1. Ta2O5 (space group I4/mmm), at 4 GPa: PBEsol lattice constant a 5.232 Å, lattice constant c 9.411 Å, density 5.697 g/cm3, ⟨dNN⟩ 1.893 Å, minimum distance from O to its nearest neighbors 1.867 Å, maximum first-shell bond length around oxygen 1.913 Å; vs experiment: Ta2O5 (phase not stated) at ambient pressure: density 8.2 g/cm³ (printed as specific gravity)
2. Fe2InO4 (space group R-3m), no spin: PBEsol lattice constant a 3.215 Å, lattice constant c 25.06 Å, density 6.450 g/cm3, ⟨dNN⟩ 1.932 Å; vs experiment: Fe2InO4 ((1,1)-type, R-3m): a = 3.33 Å
3. rhombohedral Li2ZrTeO6 (space group No. 146): PBE lattice constant a 5.223 Å, lattice constant c 14.02 Å, density 4.942 g/cm3, ⟨dNN⟩ 1.972 Å, minimum distance from Li to its nearest neighbors 2.011 Å, maximum first-shell bond length around lithium 2.015 Å; vs experiment: a = 5.173, c = 13.851 Å (diffraction)
4. orthorhombic HfWTi2O8 (space group No. 25), +1.5% biaxial strain in the (001) plane: PBEsol lattice constant a 4.020 Å, unit-cell edge length b 6.476 Å, lattice constant c 8.011 Å, density 4.666 g/cm3, ⟨dNN⟩ 1.881 Å, minimum distance from Ti to its nearest neighbors 1.787 Å
5. orthorhombic AgTlTe (space group No. 62), +0.8% biaxial strain in the (001) plane: PBE lattice constant a 8.833 Å, unit-cell edge length b 4.973 Å, lattice constant c 7.970 Å, density 8.345 g/cm3, ⟨dNN⟩ 3.019 Å, minimum distance from Ag to its nearest neighbors 2.837 Å; vs experiment: AgTlTe (Pnma): a = 8.775, b = 4.867, c = 7.763 Å (diffraction, on the paper's own axes)
6. orthorhombic Ti2CN (space group No. 25): r2SCAN lattice constant a 2.681 Å, unit-cell edge length b 2.974 Å, lattice constant c 5.146 Å, density 4.928 g/cm3, ⟨dNN⟩ 2.174 Å, minimum distance from C to its nearest neighbors 2.169 Å
7. orthorhombic NbWMo2Se8 (space group No. 25), -1.6% biaxial strain in the (010) plane: PBE+D3(BJ) lattice constant a 3.264 Å, unit-cell edge length b 12.70 Å, lattice constant c 5.654 Å, density 7.798 g/cm3, ⟨dNN⟩ 2.530 Å, minimum distance from Mo to its nearest neighbors 2.524 Å
8. tungsten disulfide (WS2), sheet: PBEsol lattice constant a 3.146 Å, ⟨dNN⟩ 2.399 Å, z_max − z_min of the atomic positions 3.134 Å
9. Ba3TaTi2O9 (space group Cmmm), -1% uniaxial strain along [001]: PBEsol lattice constant a 5.687 Å, unit-cell edge length b 17.06 Å, lattice constant c 3.971 Å, density 7.179 g/cm3, ⟨dNN⟩ 2.150 Å, minimum distance from Ti to its nearest neighbors 1.985 Å
10. tetragonal BaFeCoAs2 (space group No. 119): PBE lattice constant a 3.921 Å, lattice constant c 12.91 Å, density 6.726 g/cm3, ⟨dNN⟩ 2.541 Å, minimum distance from As to its nearest neighbors 2.324 Å, maximum first-shell bond length around arsenic 2.324 Å
11. rhombohedral PZT 50/50 (Pb2ZrTiO6) (space group No. 160), +1% biaxial strain in the (0001) plane: r2SCAN lattice constant a 5.792 Å, lattice constant c 14.15 Å, density 7.870 g/cm3, ⟨dNN⟩ 2.055 Å, minimum distance from Ti to its nearest neighbors 1.893 Å, maximum first-shell bond length around titanium 2.102 Å
12. Ba8As4OH2 (space group I4/mmm): PBEsol lattice constant a 5.011 Å, lattice constant c 35.50 Å, density 5.276 g/cm3, ⟨dNN⟩ 2.800 Å, minimum distance from Ba to its nearest neighbors 2.505 Å, maximum first-shell bond length around barium 3.960 Å
13. Ca3BN3 (space group P4/mmm): PBEsol lattice constant a 3.519 Å, lattice constant c 8.059 Å, density 2.880 g/cm3, ⟨dNN⟩ 1.893 Å; vs experiment: a = 3.549, c = 8.214 Å (diffraction)
14. monoclinic In4GaAlSb6 (space group No. 8), +3% uniaxial strain along [100]: PBEsol lattice constant a 20.25 Å, unit-cell edge length b 4.479 Å, lattice constant c 8.984 Å, density 5.391 g/cm3, ⟨dNN⟩ 2.737 Å, minimum distance from Al to its nearest neighbors 2.692 Å
15. TaCu (space group P4/mmm): PBE lattice constant a 2.798 Å, lattice constant c 3.877 Å, density 13.38 g/cm3, ⟨dNN⟩ 2.770 Å
16. MoReS4, sheet: PBEsol lattice constant a 3.086 Å, unit-cell edge length b 5.459 Å, ⟨dNN⟩ 2.380 Å, z_max − z_min of the atomic positions 3.292 Å
17. In2PAs (space group R3m): LDA lattice constant a 4.192 Å, lattice constant c 41.05 Å, density 5.353 g/cm3, ⟨dNN⟩ 2.552 Å
18. orthorhombic Hf2Ag (space group No. 69): PBE lattice constant a 4.554 Å, unit-cell edge length b 4.559 Å, lattice constant c 12.02 Å, density 12.38 g/cm3, ⟨dNN⟩ 3.021 Å
19. trigonal Nb2TiO6 (space group No. 164): PBEsol lattice constant a 3.505 Å, lattice constant c 8.304 Å, density 6.197 g/cm3, ⟨dNN⟩ 2.074 Å
20. rhombohedral Zn3Al2S6 (space group No. 146): r2SCAN lattice constant a 6.555 Å, lattice constant c 18.34 Å, density 3.230 g/cm3, ⟨dNN⟩ 2.262 Å
21. rhombohedral In2Al2BN5 (space group No. 160), at 6 GPa: PBE lattice constant a 3.160 Å, lattice constant c 39.49 Å, density 5.316 g/cm3, ⟨dNN⟩ 1.826 Å, minimum distance from N to its nearest neighbors 1.467 Å, maximum first-shell bond length around nitrogen 2.138 Å
22. orthorhombic Sc3TaO7 (space group No. 20): PBE lattice constant a 7.304 Å, unit-cell edge length b 10.10 Å, lattice constant c 7.143 Å, density 5.390 g/cm3, ⟨dNN⟩ 2.029 Å, minimum distance from Ta to its nearest neighbors 1.905 Å
23. tetragonal HfNbO4 (space group No. 115), +2% biaxial strain in the (001) plane: PBE lattice constant a 3.650 Å, lattice constant c 5.103 Å, density 8.193 g/cm3, ⟨dNN⟩ 2.072 Å, minimum distance from O to its nearest neighbors 2.064 Å, maximum first-shell bond length around oxygen 2.081 Å
24. trigonal NbMoN2 (space group No. 164), +1.6% biaxial strain in the (0001) plane: PBE lattice constant a 2.942 Å, lattice constant c 5.724 Å, density 8.393 g/cm3, ⟨dNN⟩ 2.213 Å, minimum distance from Mo to its nearest neighbors 2.206 Å, maximum first-shell bond length around molybdenum 2.206 Å